Computed values

Crystal	Space group	Case	Method	Remark	Result	experiment
BaAu₂	P6/mmm	under biaxial strain of +1% in the (101̄0) plane	DFT-PBEsol	-	volume 27.4 Å³/atom	unstrained BaAu2 (P6/mmm): volume = 27.44 Å³/atom (diffraction)
rock-salt LaSb	-	-	DFT-PBE	-	density of states within about 0.2 eV of the Fermi level 0.149 states/eV per atom	-
Heusler ZrNi₂In	Fm3̄m	-	DFT (LDA)	-	volume 14.6 Å³/atom	-
B2AsBi	P-4m2	-	PBE+D3(BJ)	-	volume 16.9 Å³/atom	-
RbYS₂	R3̄m	under biaxial strain of -3% in the (0001) plane	DFT-PBEsol	-	transverse speed of sound in a polycrystal 2.809 km/s; elastic Debye temperature 316.7 K	-
body-centered cubic K	-	at 2 GPa	PET-OMAD-S (machine-learned potential)	-	volume 51.1 Å³/atom	K (Im-3m) at ambient pressure: volume = 72.23 Å³/atom (78 K, diffraction)
ilmenite-type MgSnO3	R-3	-	DFT-PBEsol	without LO-TO splitting	highest zone-center phonon frequency 615 cm-1	-
Na3As-type Na₃Sb	-	-	DFT (LDA)	-	mean electron effective mass 0.07 m_e	-
A15 Ti₃Ir	-	-	WC	-	density of states within about 0.2 eV of the Fermi level 1.353 states/eV per atom	-
tetragonal TiH₂	-	-	DFT-r2SCAN	-	density of states within about 0.2 eV of the Fermi level 0.333 states/eV per atom; mean Fermi velocity 2.785 10⁵ m/s; Drude plasma energy (mean over directions) 3.246 eV; Drude plasma energy (in the basal plane) 3.180 eV; Drude plasma energy (along c) 3.373 eV; resistivity times mean free path, ρλ (mean over directions) 15.86 10⁻¹⁶ Ω m²	-
LiI	P6₃mc	-	DFT-PBEsol	-	formation energy -1.37 eV/atom	LiI (cubic, Fm-3m): formation enthalpy = -270.3 kJ/mol (298 K)
rock-salt RbCl	Fm3̄m	at 2 GPa	HSE06@PBE	-	computed band gap 6.66 eV	RbCl (NaCl structure, Fm-3m) at ambient pressure: band gap = 8.5 eV
rock-salt LiF	-	at 12 GPa	GLLB-SC	doubtful: the pseudopotential, basis or grid may have caused an error	hole mass (harmonic mean over directions) 0.033 m_e	-
rock-salt TiN	-	at 6 GPa	DFT-PBEsol	-	density of states within about 0.2 eV of the Fermi level 0.393 states/eV per atom; mean Fermi velocity 7.458 10⁵ m/s; Drude plasma energy (mean over directions) 8.044 eV; resistivity times mean free path, ρλ (mean over directions) 5.886 10⁻¹⁶ Ω m²	TiN (Fm-3m) at ambient pressure: plasma energy = 7 eV
CuAl	P6₃/mmc	-	DFT-PBEsol	-	density of states within about 0.2 eV of the Fermi level 0.320 states/eV per atom; mean Fermi velocity 7.277 10⁵ m/s; shear modulus (Hill average) 45.96 GPa; Young's modulus (Hill average) 122.3 GPa; elastic constant C11 164.9 GPa; elastic constant C12 101.8 GPa	CuAl (body-centred orthorhombic): Young's modulus = 138 GPa
cubic CdS	F4̄3m	at 8 GPa	DFT-PBEsol	-	lattice constant a 5.629 Å; density 5.382 g/cm³; mean distance to the nearest neighbour 2.437 Å; shortest distance from Cd to its first shell of neighbours 2.437 Å; longest distance from Cd to its first shell of neighbours 2.437 Å; change in volume -9.701 %	CdS (cubic, F-43m) at ambient pressure: density = 4.82 g/cm³; CdS (zincblende, F-43m) at ambient pressure: a = 5.825 Å (298 K)
Ru₂IrNi	P6̄m2	-	PET-OMAD-S (machine-learned potential)	-	volume 12.9 Å³/atom	-
AlB2-type ZrB₂	P6/mmm	under biaxial strain of -0.8% in the (112̄0) plane	DFT-r2SCAN	-	lowest optical phonon at the zone centre (negative if imaginary) 459.8 cm⁻¹; electron-phonon coupling constant λ 0.125; electrons' mean free path at 300 K 49.43 nm	-
β-Li₃Sb	-	uniaxially strained by +0.8% along [110]	DFT-PBEsol	-	hole mass (harmonic mean over directions) 0.272 m_e; shear modulus (Hill average) 27.39 GPa; Young's modulus (Hill average) 64.50 GPa; energy relative to the unstrained cell 0.195 meV/atom; uniaxial stress, positive in tension 0.498 GPa	-
hexagonal TaB₂	-	uniaxially strained by -2.4% along [112̄0]	PET-MAD-S 1.6 (machine-learned potential)	-	energy relative to the unstrained cell 7.509 meV/atom; uniaxial stress, positive in tension -10.95 GPa	-
rutile SnO₂	-	-1.5% biaxial (001) strain at constant perpendicular cell length	DFT-PBE	-	mean electron effective mass 0.18 m_e	unstrained SnO2 (P42/mnm): electron mass = 0.3 m_e (density-of-states)
SrCaO2	P4/mmm	-	PET-OMAD-S (machine-learned potential)	-	volume 15.3 Å³/atom	-
B1 CaS	-	at 1 GPa	PET-OMAD-S (machine-learned potential)	-	shear modulus (Hill average) 40.90 GPa; Young's modulus (Hill average) 100.7 GPa; elastic constant C11 141.2 GPa; elastic constant C12 22.76 GPa; elastic constant C44 31.79 GPa; Poisson's ratio (Hill average) 0.231	-
HfAl₃B₈	P6/mmm	-	PET-OMAD-S (machine-learned potential)	-	volume 8.8 Å³/atom	-
GeC	R-3m	+1.2% uniaxial strain along [0001]	GLLB-SC	-	computed smallest direct gap 2.096 eV	-
GaB₂P₃	I4̄m2	-	MS2	-	mean electron effective mass 0.33 m_e	-
chalcopyrite LiGaTe₂	I4̄2d	-	DFT (LDA)	-	formation energy -0.59 eV/atom	-
LiInSi	F4̄3m	-	DFT-PBEsol	-	density 4.182 g/cm³; mean distance to the nearest neighbour 2.683 Å; lattice constant a 6.197 Å; mean distance from the In site to its 4 nearest neighbours 2.683 Å	-
alpha-GeTe	R3m	-	DFT-PBEsol	doubtful	thermal expansion coefficient along the c axis at 300 K 5.753 10⁻⁶/K	linear thermal expansion coefficient = 23 10⁻⁶/K (298 K)
Si₂GeSn	P4̄m2	-	DFT-PBEsol	-	shear modulus (Hill average) 45.62 GPa; Young's modulus (Hill average) 112.3 GPa; elastic constant C11 136.4 GPa; elastic constant C12 23.86 GPa; elastic constant C13 47.50 GPa; elastic constant C33 115.8 GPa	-
LiInO₂	I4₁/amd	-	DFT (LDA)	-	computed smallest direct gap 2.542 eV	-
AlRu	P63/mmc	-	DFT-PBEsol	-	volume 13.7 Å³/atom	AlRu (Pm-3m): volume = 13.39 Å³/atom (diffraction)